| Crystal | Symmetry | Case | Method | Remark | Result | expt. |
|---|---|---|---|---|---|---|
| AuCu3Ge4 | P2/m | under uniaxial strain of +3% in the [100] direction | DFT (PBEsol) | - | density of states within about 0.2 eV of the Fermi energy 0.354 states/eV per atom; strain energy Es 6.214 meV atom⁻¹; σ_uniaxial (tensile > 0) 4.131 GPa | - |
| CuO | - | 2D form | DFT (LDA) | - | density of states within about 0.2 eV of the Fermi energy 0.453 states/eV per atom | - |
| In2Ga | Cmmm | - | DFT (PBEsol) | - | ρ 7.193 g/cm^3; average nearest-neighbor distance ⟨dNN⟩ 3.107 angstrom; lattice parameter along the a axis 4.673 angstrom; cell length b 12.71 angstrom; c-axis length 4.656 angstrom | - |
| IrAl3 | C2/m | - | DFT (PBEsol) | - | density of states within about 0.2 eV of the Fermi energy 0.309 states/eV per atom | - |
| δ-MgB2H8 | - | (100) plane strained biaxially by +1% | DFT (LDA) | - | CBM effective mass 0.52 m0 | - |
| In3GaS4 | - | 2D form | DFT (PBEsol) | - | average nearest-neighbor distance ⟨dNN⟩ 2.440 angstrom; thickness excluding van der Waals radii 5.147 angstrom; lattice parameter along the a axis 3.760 angstrom; cell length b 6.532 angstrom; mean bond length between the S site and its 3 nearest neighbours 2.471 angstrom | - |
| Mn2AuZn | P4/mmm | - | RPBE | not the ground state | magnetic moment per atom 1.91 μB/atom | - |
| Pb2ZnS2Se | Cm | - | DFT (PBE) | doubtful: the cell's symmetry or starting geometry may have kept it from a lower structure | heat of formation -0.48 eV/atom | - |
| SnGeSi12 | R3m | - | DFT (PBEsol) | - | heat of formation 0.05 eV/atom | - |
| SnSi11 | Cm | under uniaxial strain of -0.75% in the [001] direction | PBE0@PBE | - | calculated direct band gap 1.663 eV | - |
| LaGa2 | P6/mmm | - | DFT (PBEsol) | doubtful | V/N 23.3 Å³/atom | volume 23.71 Å³/atom (diffraction) |
| WZ InP | - | shear strain of +2.25% between the [11-20] and [1-100] directions | PET-OMat-S (machine-learned potential) | - | strain energy Es 1.243 meV atom⁻¹; shear component of the stress tensor 0.682 GPa | - |